Computed values

We ran DFT-LDA on Hg2Rb4O (010) (C2/m) (4.2 Å film) (remark: doubtful: it includes the strain energy of another functional's geometry) and found that its surface energy is 0.23 J/m².

We ran r2SCAN+rVV10 on a neutral F vacancy in VF3 (Pm-3m) (32-atom cell, F-rich) and found that its formation energy is 4.97 eV.

When a neutral W vacancy (next to 4 Ta and 4 W) in Ta4W3 (I4/mmm) (35-atom cell) is calculated with r²SCAN, the mean outward shift of the defect site's first shell of neighbours is -0.062 Å and the largest shift of a host atom is 0.085 Å.

When PdScSi (001) (Pnma) (7.5 Å film) is calculated with r2SCAN+SOC, the theoretical band gap is 0.00 eV. As measured, bulk PdScSi (Pnma) has a band gap of 0 eV (a metal, no gap).

We ran HISS on ZnRh5Fe4 (101) (P4/mmm) (11.6 Å film) and found that its theoretical band gap is 0.00 eV.

We ran GGA-PBEsol on hexagonal barium dibromide (10-10) (14.6 Å film) and found that its ionization energy is 6.49 eV.

When AlAg2 (110) (P4/nmm) (8.1 Å film) is calculated with HSE, the work function is 4.27 eV.

When SnMgSr (010) (Pnma) (9.7 Å film) is calculated with HSEsol, the ionization energy is 3.25 eV.

When a neutral P vacancy in KH3Cu2P2O8F2 (C2/m) (36-atom cell) is calculated with GGA-PBEsol, the net spin moment of the cell is 5 μB and the largest spin moment on one atom is 0.849 μB.

When Mg4Al2Ta2SeN7 (Cm) (close pair) is calculated with HSE, the theoretical widest gap near the Fermi level is 3.653 eV and the theoretical gap between filled and empty levels is 0.000 eV.

When iron(II) pyrophosphate (010) (C2/m) (8.0 Å film) is calculated with HSE (remark: doubtful: the cells may differ in a second way, such as a distortion that only some of them made, so their differences needn't come from the stated change), the electron affinity is 2.18 eV.

When Mg5CdSSe5 (P31m) is calculated with r²SCAN, the density is 3.518 g/cm³, the mean distance to the nearest neighbour is 2.527 Å, the lattice constant a is 7.274 Å, the lattice constant c is 6.808 Å, the mean distance from Cd to its 4 nearest neighbours is 2.628 Å and the mean distance from Mg to its 4 nearest neighbours is 2.554 Å.

When SnSi2Ge3 (010) (Cmc21) (10.5 Å film, hydrogen-capped) is calculated with r²SCAN, the theoretical band gap is 0.33 eV.

We ran HSE on Te(Zn) in zinc(II) oxide (1 in 18) and found that its lattice constant a is 3.279 Å, its lattice constant c is 5.320 Å, its mean distance from the doped site to its 4 nearest neighbours is 2.324 Å and its change in volume per atom is 3.482 %.

We ran GGA-PBEsol on the (110) surface of AcOH (F-43m) (4.1 Å film) and found that its surface energy is 0.69 J/m².

We ran DFT-LDA on Mo3NbTi2 (010) (Amm2) (4.4 Å film) and found that its work function is 4.09 eV.